Compound; Symmetry; Case; Method; Remark; Result; lab value
ordered Ga0.5Al1.5O3; Cm; -; DFT-r2SCAN; -; CBM effective mass 0.39 mₑ; -
MnFePdNi5; P4/mmm; -2.25% biaxial strain in the (001) plane; PET-OMat-S (machine-learned potential); -; cell volume per atom 11.5 Å³/atom; -
ordered Si0.5Ge0.5; C2/m; -; PET-MAD-S 1.6 (machine-learned potential); -; enthalpy of formation 0.00 eV/atom; -
GeSb2S4; R3m; -; r2SCAN+rVV10; -; theoretical lowest direct bandgap 0.241 eV; -
TiMo2N3; P-6m2; -; DFT (LDA); -; electronic DOS in a window of about ±0.4 eV centered on the Fermi energy 0.464 states/eV per atom; -
WRuO4; P-421m; -; DFT-PBEsol; -; cell volume per atom 10.7 Å³/atom; -
LiCuAl2; Fm-3m; on the lattice of LiPdAl2; WC; without LO-TO splitting; highest Γ-point phonon frequency 412 cm⁻¹; -
Ca2HfRuO6; C2/m; -; DFT-PBEsol; -; Ca-site bond length averaged over the 12 nearest neighbours 2.788 Å; -
Sn9Si3O16; C222; -1.5% biaxial strain in the (001) plane; DFT-r2SCAN; -; cell volume per atom 14.0 Å³/atom; -
titanium dioxide (TiO2); P3121; -; SevenNet-l3i5+D3(BJ) (machine-learned potential); -; enthalpy of formation -2.93 eV/atom; TiO2 (rutile, P42/mnm): formation enthalpy -944 kJ/mol (298 K)
AlB7N6P2; Cm; at 1.5 GPa; PBE+D4; -; CBM effective mass 0.64 mₑ; -
Sn2Si3CGe4; R3m; -1.5% biaxial strain in the (0001) plane; GFN1-xTB (tight binding); -; cell volume per atom 21.5 Å³/atom; -
Fe2PtPd; P4/mmm; -; EAM (force field); -; E − E(Pmmm ordering) 19.04 meV atom⁻¹; -
strontium hafnate (SrHfO3); P4/mbm; -4.5% biaxial strain in the (110) plane, other dimensions held; PET-OMAD-S (machine-learned potential); without LO-TO splitting; highest Γ-point phonon frequency 876 cm⁻¹; -
wurtzite CdTe; P63mc; -; PBE+D3(BJ); -; cell volume per atom 34.6 Å³/atom; CdTe (F-43m): volume 34.01 Å³/atom (diffraction)
ordered TiPtS2Te1.5Se0.5; -; sheet; DFT-PBEsol; -; "avg. NN distance r_NN 2.435 Å; vertical distance between the top and bottom atoms 3.681 Å; cell length a 6.985 Å; b 11.90 Å; Ti-site bond length averaged over the 6 nearest neighbours 2.599 Å"; -
fcc cobalt; -; -; DFT-PBE; -; "electronic DOS in a window of about ±0.2 eV centered on the Fermi energy 1.191 states/eV per atom; average v_F 3.675 10⁵ m/s; spin polarisation in the vicinity of the Fermi level -74.49 %; Voigt–Reuss–Hill shear modulus 99.89 GPa; modulus of elasticity (Hill average) 258.7 GPa; C11 287.9 GPa"; "Young's modulus 199.7 GPa (β (fcc), 298 K), C11 225 GPa (298 K); Co (hcp, P63/mmc): shear modulus 76.4 GPa"
ordered CdS0.25Se0.25Te0.5; P3m1; P3m1 order with 20% unlike pairs; SevenNet-l3i5 (machine-learned potential); -; cell volume per atom 32.1 Å³/atom; -
RbFeZr2O6; Amm2; -; DFT-HSE06; not the ground state; maximum local spin moment 3.796 Bohr magnetons; -
MnRhCd2; Fm-3m; at 1.5 GPa; DFT-PBE; -; "electronic DOS in a window of about ±0.2 eV centered on the Fermi energy 0.640 states/eV per atom; average v_F 4.547 10⁵ m/s; spin polarisation in the vicinity of the Fermi level -28.63 %; maximum local spin moment 3.704 Bohr magnetons"; -
CsCrP2Te7; C2; -1% uniaxial strain along [100]; DFT-PBE; -; "cell length a 10.10 Å; b 11.21 Å; cell length c 7.812 Å; theoretical density 4.293 g/cc; avg. NN distance r_NN 2.663 Å; minimum first-shell coordination distance d_min of Cr 2.672 Å"; -
Ni6InSn; P4/mmm; -; BLYP; -; "spin polarisation in the vicinity of the Fermi level -42.26 %; maximum local spin moment 0.173 Bohr magnetons"; -
YScAlN3; P3m1; -; DFT-r2SCAN; -; CBM effective mass 0.32 mₑ; -
Bi4SeTe5; Cm; -; rVV10; -; cell volume per atom 34.7 Å³/atom; -